First-principles data

Within r²SCAN, HfAu3 (space group R-3m) is found to have a theoretical density of 17.41 g/cm^3, a mean nearest-neighbor separation of 2.843 Å, a unit-cell parameter a of 6.048 Å, a lattice parameter c of 20.85 Å and an average nearest-neighbor distance at the 12-coordinate Au site of 2.963 Å. 1T-TaSe2 (space group P-3m1) was studied in rVV10, where its theoretical density equals 8.233 g/cm^3, its mean nearest-neighbor separation equals 2.634 Å, its unit-cell parameter a equals 3.530 Å, its lattice parameter c equals 6.332 Å and its average nearest-neighbor distance at the 6-coordinate Ta site equals 2.634 Å. Measurements on TaSe2 (P-3m1) find a density of 8.569 g/cm³ (1T) and a = 3.475, c = 6.278 Å (powder XRD). hexagonal ZnPb (space group P-6m2, No. 187) was studied in GGA-PBEsol, where its theoretical density equals 9.585 g/cm^3, its mean nearest-neighbor separation equals 2.982 Å, its unit-cell parameter a equals 3.547 Å, its lattice parameter c equals 4.334 Å and its average nearest-neighbor distance at the 12-coordinate Zn site equals 3.264 Å. Within GGA-PBEsol, bcc elemental iron ([001] axis strained uniaxially by -1.2%) is found to have a theoretical density of 8.614 g/cm^3, a mean nearest-neighbor separation of 2.409 Å, a min. Fe–1NN distance of 2.409 Å, a largest Fe–ligand distance in the first coordination shell of 2.409 Å and a mean lateral strain ε_lat of 0.407 %. When unstrained Fe (bcc, Im-3m) is measured, the density is 7.8 g/cm³. rhombohedral SiSn (space group R3m, No. 160) was studied in GGA-PBEsol, where its theoretical density equals 4.529 g/cm^3, its mean nearest-neighbor separation equals 2.594 Å, its unit-cell parameter a equals 4.236 Å, its lattice parameter c equals 72.75 Å and its average nearest-neighbor distance at the 4-coordinate Sn site equals 2.595 Å. Within GGA-PBEsol, monoclinic ZrTi2VS8 (space group P2/m, No. 10) is found to have a theoretical density of 3.716 g/cm^3, a mean nearest-neighbor separation of 2.379 Å, a unit-cell parameter a of 5.352 Å, a b lattice parameter of 3.368 Å, a lattice parameter c of 12.25 Å and a β (conventional cell) of 90.35 degrees. Within GGA-PBE, trigonal TiSiC2 (space group P3m1, No. 156) (ordered, space group P3m1, 12% unlike pairs) is found to have a theoretical density of 3.516 g/cm^3, a mean nearest-neighbor separation of 1.950 Å, a unit-cell parameter a of 3.201 Å and a lattice parameter c of 21.28 Å. Within r²SCAN, monoclinic PbSi3 (space group P2/m, No. 10) is found to have a theoretical density of 5.010 g/cm^3, a mean nearest-neighbor separation of 2.435 Å, a unit-cell parameter a of 5.833 Å, a b lattice parameter of 4.071 Å, a lattice parameter c of 8.135 Å and a β (conventional cell) of 90.35 degrees. tetragonal TaSi2 (tantalum disilicide) (space group I4/mmm, No. 139) was studied in GGA-PBEsol, where its theoretical density equals 9.116 g/cm^3, its mean nearest-neighbor separation equals 2.666 Å, its unit-cell parameter a equals 3.254 Å, its lattice parameter c equals 8.156 Å and its average nearest-neighbor distance at the 12-coordinate Ta site equals 2.780 Å. When TaSi2 (P6222) is measured, the density is 9.08 g/cm³. trigonal Hf8Al4CN3 (space group P-3m1, No. 164) was studied in r²SCAN, where its theoretical density equals 10.46 g/cm^3, its mean nearest-neighbor separation equals 2.412 Å, its unit-cell parameter a equals 3.197 Å, its lattice parameter c equals 28.50 Å and its average nearest-neighbor distance at the 3-coordinate Hf site equals 2.238 Å. trigonal MgHgSe2 (space group P3m1, No. 156) was studied in GGA-PBE, where its theoretical density equals 5.514 g/cm^3, its mean nearest-neighbor separation equals 2.636 Å, its unit-cell parameter a equals 4.350 Å, its lattice parameter c equals 7.037 Å and its average nearest-neighbor distance at the 4-coordinate Hg site equals 2.696 Å. cubic Rb3PBr6 (space group Fm-3m, No. 225) was studied in GGA-PBE, where its theoretical density equals 3.213 g/cm^3, its mean nearest-neighbor separation equals 2.962 Å, its unit-cell parameter a equals 11.66 Å and its mean first-shell distance ⟨R⟩ for the Rb site equals 3.957 Å. monoclinic TaNb5C5 (space group Cm, No. 8) was studied in GGA-PBE, where its theoretical density equals 8.711 g/cm^3, its mean nearest-neighbor separation equals 2.150 Å, its unit-cell parameter a equals 5.491 Å, its b lattice parameter equals 9.501 Å, its lattice parameter c equals 5.477 Å and its β (conventional cell) equals 109.7 degrees. tetragonal BaYAg2O5 (space group P4/mmm, No. 123) was studied in GGA-PBE, where its theoretical density equals 6.489 g/cm^3, its mean nearest-neighbor separation equals 2.234 Å, its unit-cell parameter a equals 4.104 Å, its lattice parameter c equals 7.929 Å and its average nearest-neighbor distance at the 5-coordinate Ag site equals 2.116 Å. B20 NiSi (space group P213) (-1% biaxial strain in the (001) plane) was studied in GGA-PBE, where its theoretical density equals 6.261 g/cm^3, its mean nearest-neighbor separation equals 2.367 Å, its min. Si–1NN distance equals 2.367 Å, its largest Si–ligand distance in the first coordination shell equals 2.466 Å and its strain component in the direction normal to (001) equals 1.529 %. Experiment gives unstrained NiSi (B31 (MnP type), Pnma) a density of 5.86 g/cm³. Within r²SCAN, rhombohedral perovskite rubidium germanium triiodide is found to have a theoretical density of 4.132 g/cm^3, a mean nearest-neighbor separation of 3.011 Å, a unit-cell parameter a of 8.337 Å, a lattice parameter c of 10.79 Å and an average nearest-neighbor distance at the 3-coordinate Rb site of 4.035 Å.